{"compound": "rhombohedral CsNaCl2", "space_group": "R-3m", "system": "+3% isotropic strain within the (0001) plane", "method": "PBEsol+SOC", "calculated smallest direct gap [eV]": 4.339}
{"compound": "Ba2YNbO6", "space_group": "Fm-3m", "method": "r2SCAN", "lowest zone-centre optic mode frequency (negative when imaginary) [1/cm]": -78.39, "ε_∞ (isotropic average)": 4.429, "long-wavelength index of refraction (isotropic average)": 2.104, "optical anisotropy Δn (n_e − n_o)": 0.000}
{"compound": "tetragonal Ga4AlAs5", "space_group": "I-4m2", "method": "MACE-MPA-0+D3(BJ) (machine-learned potential)", "incompressibility [GPa]": 77}
{"compound": "hcp Co", "space_group": "P63/mmc", "system": "+3.6% biaxial strain in the (0001) plane, other dimensions held", "method": "PBEsol", "lowest zone-centre optic mode frequency (negative when imaginary) [1/cm]": 146.2}
{"compound": "hexagonal LaPrCl6", "space_group": "P-6", "system": "+1.6% isotropic strain within the (0001) plane", "method": "PBEsol", "largest atomic spin magnetic moment [μB]": 1.915, "energy relative to the unstrained structure [meV atom⁻¹]": 1.434, "⟨σ_∥⟩ (tension positive) [GPa]": 0.650}
{"compound": "MgHgZn2S4", "space_group": "P3m1", "method": "PBE", "remark": "doubtful", "static ε_r": 11.0}
{"compound": "GaAlBAs3", "space_group": "P3m1", "system": "+1.6% biaxial strain in the (0001) plane", "method": "LDA", "average volume per atom [A^3/atom]": 19.8}
{"compound": "monoclinic Ti2SiGe", "space_group": "C2/m", "method": "optB88-vdW", "electronic density of states near the Fermi level (within about 0.2 eV) [states/eV per atom]": 0.553, "mean Fermi speed [10⁵ m/s]": 3.329}
{"compound": "trigonal Ca3SiSe", "space_group": "P3m1", "method": "PET-OMat-S (machine-learned potential)", "ΔH_f [eV/atom]": -0.81}
{"compound": "trigonal MgZnO2", "space_group": "P3m1", "system": "P3m1-ordered, unlike-pair fraction 50%", "method": "PBE", "average volume per atom [A^3/atom]": 12.3}
{"compound": "cubic Cr3Ga", "space_group": "Pm-3n", "expt.": "formation enthalpy = -47.1 kJ/mol, or -0.122 eV per atom (give or take 0.019, by high-temperature direct synthesis calorimetry)", "method": "PBEsol", "ΔH_f [eV/atom]": -0.08}
{"compound": "trigonal ScGaN2", "space_group": "P3m1", "method": "PBE", "lowest zone-centre optic mode frequency (negative when imaginary) [1/cm]": 143.6, "ε_∞ (isotropic average)": 6.608, "long-wavelength index of refraction (isotropic average)": 2.571, "optical anisotropy Δn (n_e − n_o)": -0.050}